Within DFT (PBEsol), niccolite (NiAs) is found to have a near-Fermi-level density of states (DOS, window half-width ≈ 0.2 eV) of 0.572 states/eV per atom and a mean Fermi speed of 5.406 10⁵ m/s.
Within LAK, orthorhombic WTi₃Si₄ in Pmm2, #25 is found to have a near-Fermi-level density of states (DOS, window half-width ≈ 0.2 eV) of 0.430 states/eV per atom.
tetragonal Mg₂CdZnO₄ in P4mm, #99 (-0.8% axial strain in the [110] direction) was studied in MACE-MPA-0 (machine-learned potential), where its volume equals 11.1 Å3/atom.
In experiments on InN (P63mc), the bulk modulus is 140 GPa (wurtzite, X-ray). Within PET-OMat-S (machine-learned potential), wurtzite InN is found to have a bulk modulus of 119 GPa.
When unstrained BiSBr (Pnma) is measured, the band gap is 1.95 eV (experimental value quoted from Springer Materials). demicheleite-(Br) (BiSBr) ((010) plane strained biaxially by +1%) was studied in r2SCAN+D4, where its calculated bandgap equals 2.35 eV.
Within DFT (PBEsol), Zr5SiN8 in I-4 is found to have a ρ_calc of 5.481 g/cc, an avg. NN distance r_NN of 1.934 Å, an a of 7.378 Å, a unit-cell parameter c of 6.637 Å and a mean distance between the zirconium site and the 4 closest atoms of 2.110 Å.
TiWO5 in Pmm2 (+0.8% uniaxial strain along [010]) was studied in r2SCAN meta-GGA, where its a equals 3.808 Å, its lattice parameter b equals 12.77 Å, its unit-cell parameter c equals 3.805 Å, its ρ_calc equals 5.596 g/cc, its avg. NN distance r_NN equals 1.819 Å and its shortest Ti–neighbor distance in the first coordination shell equals 1.743 Å.
Within GFN1-xTB (tight binding), orthorhombic ordered AlP₀.₂₅As₀.₇₅ in Amm2, #38 is found to have a volume of 21.5 Å3/atom.